First-principles data

Ca3PClBr2 [P4/mmm] was studied in PBEsol, where its formation enthalpy equals -1.94 eV atom⁻¹.
Within PET-OMat-S (machine-learned potential), AlAgSTe [I212121] is found to have a formation enthalpy of -0.53 eV atom⁻¹.
CdZnO2 [P3m1] was studied in r2SCAN, where its formation enthalpy equals -1.37 eV atom⁻¹.
the zinc antimonide ZnSb2 [P21/c] was studied in vdW-DF2 (remark: doubtful: it includes the strain energy of another functional's geometry), where its formation enthalpy equals 0.04 eV atom⁻¹.
Within mBEEF, PdBaSbO6 [P312] (remark: doubtful: it includes the strain energy of another functional's geometry) is found to have a formation enthalpy of -1.61 eV atom⁻¹.
Within PET-MAD-S 1.6 (machine-learned potential), a sheet of TaW2S3Se3 [Cm] (1 layer) (remark: doubtful: it includes the strain energy of another functional's geometry) is found to have a formation enthalpy of -0.87 eV atom⁻¹.
Within TM, intermetallic LaPt2Zn4 [P42/mnm] (remark: doubtful: it includes the strain energy of another functional's geometry) is found to have a formation enthalpy of -0.61 eV atom⁻¹.
MgPt3Ga3 [R-3] was studied in r2SCAN+SOC (remark: doubtful: it includes the strain energy of another functional's geometry), where its formation enthalpy equals -0.69 eV atom⁻¹.
Within r2SCAN-L, L12 Pt3Sn [Pm-3m] (remark: doubtful: it includes the strain energy of another functional's geometry) is found to have a formation enthalpy of -0.36 eV atom⁻¹. Measurements on it find a formation enthalpy of -200 kJ/mol (give or take 0.022, at 298 K, by direct calorimetry).
Within HSE06, intermetallic Pt2AgZn2 [P4/mbm] (remark: doubtful: it includes the strain energy of another functional's geometry) is found to have a formation enthalpy of -0.48 eV atom⁻¹.
Within HSE06, the sodium cadmium titanium oxide Na2CdTiO4 [I-4] is found to have a formation enthalpy of -2.14 eV atom⁻¹.
Within LDA, PbAgCs2BrCl5 [I4] is found to have a formation enthalpy of -1.51 eV atom⁻¹.
Within vdW-DF-cx, the silver chloride AgCl4 [C2/m] (remark: doubtful: it relaxed to a cell whose proportions differ from the given one's by over 8%) is found to have a formation enthalpy of -0.48 eV atom⁻¹.
Within HSE06+D3(BJ), a sheet of TaSiTe [P4/nmm] (1 layer) (remark: doubtful: it includes the strain energy of another functional's geometry) is found to have a formation enthalpy of -0.37 eV atom⁻¹.
Bi2AsTe [R-3m] was studied in PBEsol, where its formation enthalpy equals -0.05 eV atom⁻¹.
the hafnium vanadium tin selenide Hf2VSnSe8 [P2/m] was studied in HSE06+D3(BJ) (remark: not the ground state; doubtful: it includes the strain energy of another functional's geometry), where its formation enthalpy equals -1.02 eV atom⁻¹.